| crystal | symmetry | system | functional | remark | result | observed |
|---|---|---|---|---|---|---|
| InSn2Sb | I-42d, no. 122 | (110) face, film 4.6 angstroms in thickness | DFT-HSE06 | - | calculated bandgap 0.34 eV | - |
| CaF2-type nickel disilicide | - | vanadium replacing Si, 6.25% V substitution | DFT-HSE06 | - | density of states within about 0.4 eV of the Fermi energy 0.307 states/eV per atom | - |
| paramontroseite VO2 | Pnma | - | DFT-r2SCAN | - | density of states within about 0.4 eV of the Fermi energy 0.416 states/eV per atom; near-EF spin polarization 99.93 %; highest spin magnetic moment among all atomic sites 0.921 μB | - |
| Ti2GaC MAX phase | P63/mmc | - | DFT-HSE06 | - | density of states within about 0.2 eV of the Fermi energy 0.264 states/eV per atom | - |
| WAl5 | P6_322, no. 182 | Si replacing W, sublattice concentration 1/8 | r²SCAN+SOC | - | density of states within about 0.4 eV of the Fermi energy 0.292 states/eV per atom | - |
| MgHfPt2Bi2 | I-42d, no. 122 | (110) face, film 9.1 angstroms in thickness | DFT-HSE06 | doubtful | calculated bandgap 0.21 eV | - |
| NiCuAl3 | R3m | (11-20) surface, 6.9 Å film | DFT-r2SCAN | doubtful | density of states within about 0.2 eV of the Fermi energy 0.444 states/eV per atom | - |
| HfV8Mo2W | P3m1, no. 156 | - | PET-OMat-S (machine-learned potential) | - | second-order elastic constant C44 58.31 GPa; highest Gamma-point phonon wavenumber of the calculated cell 387.8 1/cm; mixing enthalpy with respect to P3m1 HfV8W3 and P3m1 HfV8Mo3 -0.170 meV atom⁻¹; isotropic Poisson ratio (VRH) 0.349; polycrystalline longitudinal sound velocity 5.507 km/s; polycrystalline shear wave velocity 2.650 km/s | - |
| In2S3 (indium(III) sulfide) | R-3c, no. 167 | - | DFT-HSE06 | - | a-axis lattice constant 6.587 Å; c 17.67 Å | a = 6.561, c = 17.57 Å (diffraction) |
| PdTl2Br2Cl4 | I4/mmm | (100) surface, 10.4 Å film | vdW-DF-C09 | - | calculated lowest direct band-gap energy E_dir 0.678 eV | - |
| Ba2In2O5 (barium indate) | C2/c, no. 15 | neutral In-site vacancy, 36-atom host supercell | vdW-DF2 | - | calculated energy gap between occupied and unoccupied states 0.044 eV | - |
| Hf2AlSi2 | Immm, no. 71 | (100) face, film 3.8 angstroms in thickness | r²SCAN+rVV10+SOC | doubtful: the cells may differ in a second way, such as a distortion that only some of them made, so their differences needn't come from the stated change | surface energy 1.99 J m-2 | - |